Q: What does PET-OMat-S (machine-learned potential) give for V3Co3SnGeSi2 (Pm)?
A: The min. optical phonon freq. at Γ (imag. as negative) is 89.22 1/cm.

Task: estimate the DFT (LDA) result for CaAgGaSb2 (P3m1) (-2% biaxial strain in the (0001) plane).
Answer: calculated bandgap 0.00 eV

Q: What does SCAN give for hexagonal ZrMoTe4 (No. 187) ((0001)-plane biaxial strain: +4.5%) (remark: doubtful)?
A: The N(E) within ~0.2 eV of EF is 0.263 states/eV per atom.

Task: estimate the rev-vdW-DF2 result for tetragonal GeSnO2 (No. 99) (in the unit cell of CdSnO2).
Answer: hole conductivity effective mass (directional harmonic mean) 1.176 m₀

Task: estimate the DFT-PBEsol result for NaAg2Br2I (P3m1).
Answer: unit-cell parameter a 4.210 Å, lattice parameter c 9.976 Å, ρ_calc 5.699 g/cc, average nearest-neighbor distance ⟨dNN⟩ 2.888 Å, distance from sodium to the closest atom in its first coordination shell 2.928 Å and largest Na–ligand distance in the first coordination shell 3.193 Å

Q: What does PET-MAD-S 1.6 (machine-learned potential) give for monoclinic KAu3S2 (No. 12) (+1.5% uniaxial strain parallel to [001])?
A: The cell volume per atom is 26.6 Å³/atom.

Task: estimate the rSCAN result for rock-salt aluminum nitride.
Answer: Hill-averaged Poisson ratio 0.165, longitudinal wave speed cL in a polycrystal 12.05 km s⁻¹, speed of sound (shear waves, polycrystal) 7.632 km s⁻¹ and ΘD (elastic) 1238 K
In experiments on AlN (P63mc), the Poisson's ratio is 0.24 (ceramic, substrate material), the longitudinal speed of sound is 10.45 km/s (ceramic, sintered, 4-6 um grains, 1-2% voids) and the Debye temperature is 1150 K (298 K). In experiments on AlN (wurtzite, P63mc), the transverse speed of sound is 6333 m/s.

Task: estimate the DFT-r2SCAN result for Heusler VCo2Al.
Answer: N(E) within ~0.2 eV of EF 0.307 states/eV per atom, mean magnitude of the group velocity on the Fermi surface 3.241 10⁵ m/s, spin polarisation of the electronic states near the Fermi level 98.69 % and largest single-site spin moment (m_max) 1.117 μ_B
As measured, VCo2Al (Fm-3m) has an ordered moment of 0.92 μB (for Co).

Q: What does DFT-PBE give for cubic RuSi2 (No. 225)?
A: The cell volume per atom is 15.3 Å³/atom.

Q: What does MACE-MPA-0 (machine-learned potential) give for Li2NbOsS6 (R-3)?
A: The C44 is 25.92 GPa.

Task: estimate the DFT-PBEsol result for monoclinic PtPdGe2 (No. 11) (+1.5% uniaxial strain parallel to [010]).
Answer: unit-cell parameter a 5.696 Å, cell length b 3.699 Å, lattice parameter c 6.099 Å, ρ_calc 11.54 g/cc, average nearest-neighbor distance ⟨dNN⟩ 2.485 Å and distance from palladium to the closest atom in its first coordination shell 2.479 Å

Task: estimate the DFT-PBE result for beta-Ta (P42/mnm) (+0.5% biaxial strain in the (001) plane).
Answer: unit-cell parameter a 10.30 Å, lattice parameter c 5.311 Å, ρ_calc 16.01 g/cc, average nearest-neighbor distance ⟨dNN⟩ 2.740 Å, distance from tantalum to the closest atom in its first coordination shell 2.650 Å and largest Ta–ligand distance in the first coordination shell 3.384 Å
Experiment gives unstrained Ta (β, P42/mnm) a = 10.194, c = 5.313 Å and a density of 16.326 g/cm³.

Task: estimate the DFT-PBE result for tetragonal ZrTi3O8 (No. 115) (pressurized to 4 GPa) (remark: doubtful).
Answer: hole conductivity effective mass (directional harmonic mean) 2.422 m₀

Q: What does DFT-PBEsol give for trigonal GaVC2 (No. 156) (+3% uniaxial strain parallel to [0001])?
A: The unit-cell parameter a is 3.353 Å, the lattice parameter c is 9.624 Å, the ρ_calc is 5.129 g/cc, the average nearest-neighbor distance ⟨dNN⟩ is 1.932 Å, the distance from gallium to the closest atom in its first coordination shell is 1.978 Å and the largest Ga–ligand distance in the first coordination shell is 2.074 Å.

Task: estimate the SevenNet-l3i5 (machine-learned potential) result for gamma-MgH2 (Pbcn) (+1% biaxial strain in the (001) plane).
Answer: cell volume per atom 10.2 Å³/atom
When unstrained MgH2 (P42/mnm) is measured, the volume is 10.27 Å³/atom (diffraction).

Q: What does DFT-PBEsol give for ScSbSeTe2 (P21/m) (-3% biaxial strain in the (001) plane)?
A: The calculated direct band gap is 0.733 eV.

Q: What does DFT-PBE give for hcp iridium (No. 194) ((11-20)-plane biaxial strain: +1.5%) (remark: doubtful)?
A: The mean magnitude of the group velocity on the Fermi surface is 5.098 10⁵ m/s.

Q: What does DFT-PBEsol give for tetragonal VMoC2 (No. 123) (+2.25% (110) biaxial strain, out-of-plane dimension fixed)?
A: The N(E) within ~0.2 eV of EF is 0.612 states/eV per atom and the mean magnitude of the group velocity on the Fermi surface is 4.982 10⁵ m/s.

Task: estimate the DFT-PBEsol result for monoclinic SnGeSi2O8 (No. 6) ((001)-plane biaxial strain: +1%).
Answer: unit-cell parameter a 4.406 Å, cell length b 2.899 Å, lattice parameter c 8.800 Å, ρ_calc 5.548 g/cc, average nearest-neighbor distance ⟨dNN⟩ 1.837 Å and distance from oxygen to the closest atom in its first coordination shell 1.777 Å

Q: What does DFT-PBE give for orthorhombic titanium orthosilicate (No. 65) ((001)-plane biaxial strain: -2%) (remark: doubtful)?
A: The static relative permittivity is 80.8.
Experiment gives Ti0.5Si0.5O2 (alloy) a static permittivity of 23 (sol-gel film calcined at 600 C, 0.5 kHz to 13 MHz, approximate).

Q: What does DFT (LDA) give for tetragonal In5AlBi6 (No. 115) (remark: without LO-TO splitting)?
A: The highest optical phonon frequency at Γ is 187 1/cm.

Q: What does DFT-PBEsol give for NbTi3O8 (P2/m) (-1% biaxial strain in the (010) plane)?
A: The cell volume per atom is 10.6 Å³/atom.

Q: What does GFN1-xTB (tight binding) give for SbB4As5 (R3m)?
A: The min. optical phonon freq. at Γ (imag. as negative) is 50.45 1/cm.

Task: estimate the LDA (VWN) result for FeNiB (Fmmm) (+3% uniaxial strain along [001], other dimensions held).
Answer: N(E) within ~0.2 eV of EF 0.899 states/eV per atom, spin polarisation of the electronic states near the Fermi level -4.41 % and largest single-site spin moment (m_max) 1.438 μ_B

Task: estimate the DFT-PBEsol result for hexagonal LiMg4As3 (No. 187) (remark: doubtful).
Answer: N(E) within ~0.2 eV of EF 0.051 states/eV per atom

Q: What does optB88-vdW give for rhombohedral Fe3Co4 (No. 166)?
A: The N(E) within ~0.2 eV of EF is 1.548 states/eV per atom.

Q: What does MACE-MPA-0 (machine-learned potential) give for tetragonal HfZrSnGeO8 (No. 82)?
A: The min. optical phonon freq. at Γ (imag. as negative) is 60.06 1/cm.

Task: estimate the DFT-PBE result for monoclinic VOsGe (No. 8).
Answer: formation enthalpy -0.12 eV atom⁻¹

Q: What does DFT-PBEsol give for monoclinic TaNbO5 (No. 6) ((001)-plane biaxial strain: +1%)?
A: The largest O–ligand distance in the first coordination shell is 2.150 Å and the perpendicular strain ε⊥ along the (001) normal is -0.633 %.

Task: estimate the SevenNet-0 (machine-learned potential) result for trigonal sulphur (No. 152) (remark: doubtful: it relaxed to a cell whose proportions differ from the given one's by over 8%).
Answer: cell volume per atom 31.4 Å³/atom
In the lab, S (Fddd) shows a volume of 25.76 Å³/atom (298 K, diffraction).

Q: What does DFT-PBE give for orthorhombic PtNiSi2 (No. 26) ((010)-plane biaxial strain: +2.4%)?
A: The energy relative to the unstrained structure is 12.03 meV per atom and the average of the two in-plane principal stresses (tension taken as positive) is 5.651 GPa.

Task: estimate the SevenNet-0 (machine-learned potential) result for monoclinic VPtNi (No. 15) ((001)-plane biaxial strain: +1.2%).
Answer: cell volume per atom 13.2 Å³/atom